formula, space group, case, theory, result, measured
monoclinic N2Se2Sr5, C2/m, -, GLLB-SC, electron effective mass m* 0.32 m₀, -
tetragonal C5TaTi4, I4/m, under 15 GPa, r2SCAN, ΔV/V0 -4.769 %, -
Ag2CrO2, P-3m1, spins parallel, PBEsol, density of states within about 0.4 eV of the Fermi energy 0.422 states/eV per atom; spin polarisation near the Fermi level 85.67 %; max. atomic spin moment ms 2.551 μB, -
1T-TiSe2, P-3m1, at 0.5 GPa, rVV10, density of states within about 0.2 eV of the Fermi energy 0.339 states/eV per atom; average Fermi velocity 3.390 10⁵ m/s; arithmetic mean of the Voigt and Reuss shear moduli 25.26 GPa; VRH Young's modulus 63.41 GPa; C11 109.9 GPa; C12 27.98 GPa, "TiSe2 (P-3m1) at ambient pressure: C12 = 42 GPa; TiSe2 (trigonal, P-3m1) at ambient pressure: C11 = 120 GPa (single crystal, inelastic neutron scattering)"
cubic AlCoMnTa, F-43m, -, r2SCAN, formation energy per atom -0.33 eV per atom, -
Ga6O, R-3m, -, r2SCAN, lowest q = 0 optical phonon frequency ν_opt (minus sign if imaginary) 59.99 cm-1, -
monoclinic I3SbZn3, Pm, -, PET-OMat-S (machine-learned potential), bulk elastic modulus 17 GPa, -
tetragonal Al2GaN4Sc, I-4m2, -, r2SCAN, calculated bandgap energy 1.90 eV, -
rhombohedral S2SeTe3Ti3, R3, lattice parameters set to Hf3S2SeTe3 values, HSEsol, calculated lowest direct band-gap energy E_dir 0.467 eV, -
Hg7Al, Fm-3m, -, PBEsol, mean atomic volume 22.2 Å³ per atom, -
rhombohedral KO2Ta, R3m, -, SevenNet-l3i5 (machine-learned potential), lowest q = 0 optical phonon frequency ν_opt (minus sign if imaginary) 115.8 cm-1, -
orthorhombic HgMgS5Zn3, Imm2, -, PET-MAD-S 1.6 (machine-learned potential), bulk elastic modulus 67 GPa, -